compound; symmetry; system; functional; volume [Å³/atom]; experiment
Ni2Se; Cmcm; -; r²SCAN; 16.0; -
TcNi7; Fm-3m; -; r²SCAN; 11.1; -
MgScO(BO3); Pnma; -; r²SCAN; 10.2; -
MgSb2Se4; Cmc21; -; r2SCAN+rVV10; 26.9; -
CsTe4; P21/c; -; r²SCAN; 42.5; -
MgV3O9; C2/c; -; r2SCAN+U; 15.9; -
UFeSi; Pnma; -; r²SCAN; 16.6; volume 16.23 Å³/atom (diffraction)
NaLuMgWO6; P21; spin polarisation off; r²SCAN; 11.2; -
Mg3TeSe2; Cmc21; -; r²SCAN; 28.6; -
AgNbO3; Pm-3m; -; r²SCAN; 12.4; AgNbO3 (Pbcm): volume 12.15 Å³/atom (292 K, diffraction)
Mn5Fe5Si6; Amm2; -; r²SCAN; 12.0; -
Y2Ru5Ga9; I4/mmm; -; r²SCAN; 15.8; -
HfTiN2; P4/mmm; -; r2SCAN+rVV10; 10.6; -
WMo; Fd-3m; -; r²SCAN; 15.8; -
Sc4BSe3; R-3m; -; r²SCAN; 19.2; -
huntite-type GdGa3(BO3)4; -; -; r²SCAN; 9.7; -